B3LYP run on Ba5 O15 Ta4 [P-3m1] finished: calculated band gap = 4.96 eV; vs observed: optical gap 3.97 eV (hexagonal layered perovskite, powder, 298 K, UV-vis diffuse reflectance)
r²SCAN run on Ge1 In2 Na2 Se6 [Cc] finished: lattice constant a = 12.728 Å, lattice constant b = 8.281 Å, lattice constant c = 12.948 Å, cell angle β = 108.53 degrees
GGA-PBE run on MoSi2-type OsAl2 finished: energy of formation = -0.54 eV/atom
revPBE+D3 run on rubidium metaborate [R-3c] finished: energy of formation = -2.25 eV/atom; vs observed: formation enthalpy -971 kJ/mol, or -2.516 eV/atom (298 K)
G0W0 from PBE run on Cs1 O6 Sc1 Se2 [Pnma], with r2SCAN cell and atomic positions finished: calculated band gap = 6.98 eV; vs observed: optical gap 5.2 eV (298 K, UV-vis diffuse reflectance)
GGA-PBE run on m-zirconium(IV) oxide finished: elastic constant C33 = 264 GPa, elastic constant C44 = 72.5 GPa, elastic constant C66 = 115 GPa
GGA-PBE run on Ba1 Eu2 O5 Zn1 [Pnma] finished: volume = 14.8 Å³/atom; vs observed: volume 14.48 Å³/atom (diffraction)
r²SCAN run on orthorhombic CaCl2 [Pnnm] finished: cohesive energy = 4.28 eV per atom; vs observed: cohesive energy 291.5 kcal/mol
GGA-PBEsol run on α-spodumene (LiAlSi2O6) finished: volume = 9.8 Å³/atom; vs observed: volume 9.73 Å³/atom (293 K, diffraction)
r2SCAN+D4 run on CsCl-type thallium monobromide [Pm-3m] finished: volume = 31.8 Å³/atom; vs observed: volume 31.52 Å³/atom (diffraction)
HSE run on antifluorite dimagnesium germanide [Fm-3m] finished: volume = 21.6 Å³/atom
HSE06+D3 run on Pt [Fm-3m] finished: net moment = 0.53 μB/atom